First-principles data

## orthorhombic MnMo2O4 (Ima2)
HSE06 hybrid DFT results
net magnetization: 0.00 Bohr magnetons per atom

## orthorhombic BaTi2O4 (Immm)
r2SCAN+U results
formation enthalpy: -3.04 eV atom⁻¹

## Sr2Y2Se5 (Pnma)
r2SCAN meta-GGA results
ρ_calc: 4.80 g/cm³
decomposition energy ΔEd (compound minus competing phases): 24 meV atom⁻¹
E_coh per atom: 4.99 eV atom⁻¹

## tetragonal Mn2FeF6 (P42/mnm)
HSE06 hybrid DFT results
average altermagnetic splitting ⟨ΔE⟩ from HSE06: 0.024 eV

## monoclinic Bi2CoSnO6 (P21/c)
HSE06+D3 results
highest magnetic moment on any atom: 2.58 μ_B
magnetic polarization J: 0.00 T
energy gain of the FM state over the most stable alternative spin configuration: -11 meV per magnetic atom

## monoclinic tricobalt tetraselenide (Co3Se4) (P21/m)
r2SCAN meta-GGA results
cell volume per atom: 19.2 A^3/atom
expt.: Co3Se4 (C2/m): volume = 16.40 Å³/atom (diffraction)

## GdFeO3-type monostrontium ruthenate(100) surface
r2SCAN meta-GGA results
work function Φ: 4.37 eV
expt.: SrRuO3 (perovskite, Pnma): work function = 5.2 eV

## cubic Sc16RuGa6Al9 (Fm-3m)
r2SCAN meta-GGA results
formation enthalpy: -0.54 eV atom⁻¹

## monoclinic Bi2CoTe5 (C2/m)
r2SCAN+rVV10 results
ρ_calc: 7.69 g/cm³
decomposition energy ΔEd (compound minus competing phases): 170 meV atom⁻¹
E_coh per atom: 2.89 eV atom⁻¹
N(EF): 0.30 per eV per atom

## ZrTaMn4 (R3m)
r2SCAN meta-GGA results
net magnetization: 0.77 Bohr magnetons per atom

## defect chalcopyrite zinc selenogallate
r2SCAN+rVV10 results
ρ_calc: 5.21 g/cm³
decomposition energy ΔEd (compound minus competing phases): -28 meV atom⁻¹
E_coh per atom: 3.41 eV atom⁻¹
expt.: density = 5.21 g/cm³ (defect chalcopyrite, structure type marked uncertain)

## rhombohedral AuRhGe2S6 (R-3m)
r2SCAN+rVV10 results
formation enthalpy: -0.23 eV atom⁻¹

## monoclinic GeSb2S7 (P21)
r2SCAN+rVV10 results
cell volume per atom: 26.2 A^3/atom

## monoclinic Al2SiO5(20-1) surface (C2/m)
r2SCAN meta-GGA results
surface energy per unit area: 0.97 J m⁻²

## NiSc2Se5 (Cm)
r2SCAN+rVV10 results
remark: the magnetic order is undecided
net magnetization: 0.04 Bohr magnetons per atom

## orthorhombic Be2(BO3)(NO3) (Pma2)
r2SCAN meta-GGA results
ρ_calc: 2.14 g/cm³
decomposition energy ΔEd (compound minus competing phases): -42 meV atom⁻¹
E_coh per atom: 5.51 eV atom⁻¹

## monoclinic CuAs2O6 (C2/m), double counting: following, bands: r2scan, kelvin: 600
r2SCAN+DMFT at 600 K with no U on the anions, paramagnetic results
largest long-lived local moment along one axis in paramagnetic DMFT: 0.85 μ_B
max. local √⟨m_z²⟩ (DMFT): 0.93 μ_B

## orthorhombic dicalcium cuprate (Ca2CuO3) (Immm)
r2SCAN meta-GGA results
modulus of rigidity (G): 71 GPa
Young's modulus: 179 GPa

## monoclinic molybdenum(II) oxide (MoO) (C2/m)
r2SCAN meta-GGA results
cell volume per atom: 11.7 A^3/atom

## Cs3Mn3InAsF9 (I-42m)
r2SCAN meta-GGA results
highest magnetic moment on any atom: 4.28 μ_B
magnetic polarization J: 0.00 T
energy gain of the FM state over the most stable alternative spin configuration: -29 meV per magnetic atom

## CoScZrO5 (P21)
r2SCAN+U results
formation enthalpy: -2.92 eV atom⁻¹

## hexagonal lithium borocarbide (LiBC) (P-6m2)
HSE06 hybrid DFT results
theoretical band gap Eg: 0.00 eV

## triclinic PtSc2S4 (P-1)
r2SCAN+rVV10 results
ρ_calc: 4.83 g/cm³
decomposition energy ΔEd (compound minus competing phases): 68 meV atom⁻¹
E_coh per atom: 5.50 eV atom⁻¹

## VN (P42/mcm), no spin
r2SCAN meta-GGA results
formation enthalpy: -1.18 eV atom⁻¹
expt.: VN (B1, Fm-3m): formation enthalpy = -217.3 kJ/mol